crystal, space group, case, method, remark, result, measured
NbO8Ta3, P4/mmm, "Sc substitutional on Nb, substitution level 1/4", DFT (r2SCAN), -, substitution energy E_sub -4.55 eV, -
C6Si5Sn, P31m, "(10-10) surface, 4.8 Å thin film", DFT (LDA), -, ionization potential 5.37 eV, -
In3GaO6, R3, "Sn substituting for In (site 3 of 3), 1 in 12", DFT (PBE), -, lattice constant a 5.472 angstrom; unit cell dimension c 14.47 angstrom; avg. dopant–NN distance (6 neighbors) 2.147 angstrom; relative variation of the volume per atom 0.834 %, -
Ca2NH, P-3m1, "(10-10) surface, 9.0 Å film", DFT (LDA), -, E_vac − E_CBM 1.50 eV, -
CoCu, P-3m1, "(10-10) surface, 8.7 Å film", DFT (PBE), -, electronic density of states near the Fermi level (within about 0.2 eV) 0.712 states/eV per atom; spin polarization near the Fermi level -52.06 %; maximum atom-resolved spin moment 1.846 Bohr magnetons, -
Ca4La3Sr, Im-3m, -, DFT (r2SCAN), -, incompressibility 21 GPa, -
MnP-type palladium monosilicide, -, "neutral Si vacancy, 32 atoms/cell", DFT (PBE), -, mean outward displacement of first-shell atoms from the defect site 0.007 angstrom; maximum displacement of a host atom from its unrelaxed position 0.101 angstrom, -
AgCs3O, P63/mmc, -, DFT (PBEsol), doubtful, directionally averaged hole effective mass (harmonic mean) 1.108 m₀, -
Al3Zn, Pm-3m, -, DFT (PBE), -, lattice constant a 4.024 angstrom, -
NiP3Si2, Imm2, -, DFT (PBEsol), -, mean atomic volume 17.1 Å³ per atom, -
Mn2CdSi, P4/mmm, "(110) surface, 3.9 Å film", RPBE, doubtful: it includes the strain energy of another functional's geometry, surface energy γ 1.01 J/m2, -
AlAs2Ga2In2Sb3, Cm, -, MACE-MPA-0 (machine-learned potential), -, incompressibility 48 GPa, -
N2ScY, P3m1, "neutral N self-interstitial, 36-atom simulation cell, with respect to the elemental phases", PET-OMat-S (machine-learned potential), -, defect formation energy 2.53 eV, -
Nb5Te4, I4/m, -, r²SCAN+rVV10, -, electronic density of states near the Fermi level (within about 0.4 eV) 0.554 states/eV per atom, -
CdHgSTe, R3m, "(11-20) surface, 6.7 Å thin film", DFT (PBE), -, E_vac − E_CBM 4.18 eV, -
CsCl-type GaIr, Pm-3m, -, DFT (PBEsol), -, mean atomic volume 13.8 Å³ per atom, volume 13.55 Å³/atom (diffraction)